Compound  Symmetry  System  lab value  Theory  Remark  Result
MnFe3  Pm-3m  -  -  PET-OMat-S (machine-learned potential)  -  S-wave velocity of the polycrystalline material 2.871 km/s; Debye characteristic temperature from elastic data 417.0 K
WS2  P6_3/mmc  sheet, number of layers: 1  WS2 (R3m): ionisation energy 5.74 eV (film, 1 layer)  HSE06  -  ionization potential 6.06 eV
ZrSe3  P2_1/m  -  -  optB88-vdW  -  DOS within ~0.2 eV of E_F 0.085 states/eV per atom
Cu3Al4 (100) surface  C2/m  13.0 Å thick film  -  r²SCAN  -  γ_surf 1.10 J/m2
Cu2GaAlO4  P-3m1  cadmium dopant on a copper site (Cd_Cu), biaxial ε_∥ = -3% on (0001), doping level 1/8  -  PBEsol  doubtful: the moment doesn't fit the electron count, so bands are partly filled on this k-mesh  net spin magnetic moment per cell 0.722 Bohr magnetons; maximum spin magnetic moment on a single atom 0.133 Bohr magnetons
matlockite-type PbFI  -  sheet, number of layers: 2  -  HSE06@PBE  -  E_vac − E_CBM 4.11 eV
Sc2Se3 (010) surface  Pnma  3.8 Å thick film  -  HSE06  -  E_vac − E_CBM 3.69 eV
Mg2SnGeO6  R3  -  -  vdW-DF-cx  -  calculated largest eigenvalue gap in the neighborhood of the Fermi level 2.872 eV; calculated E_LUMO − E_HOMO 2.872 eV
rock-salt SnP  Fm-3m  neutral P-on-Sn antisite, 32-atom cell, P-rich  -  PET-MAD-S 1.6 (machine-learned potential)  -  formation energy E_f 0.34 eV
RuCuAl (110) surface  F-43m  4.0 Å thick film  -  r²SCAN  -  γ_surf 1.39 J/m2
CoPtPdNi  P4mm  -  -  PBEsol  -  DOS within ~0.2 eV of E_F 1.123 states/eV per atom; mean magnitude of the group velocity on the Fermi surface 3.381 10⁵ m/s; spin polarization P close to the Fermi level -59.84 %; maximum spin magnetic moment on a single atom 1.903 Bohr magnetons
zinc-blende InBi  -  -  -  PBE  -  a 6.857 Å; density 6.670 g/cc; mean nearest-neighbour distance 2.969 Å; minimum interatomic distance 2.969 Å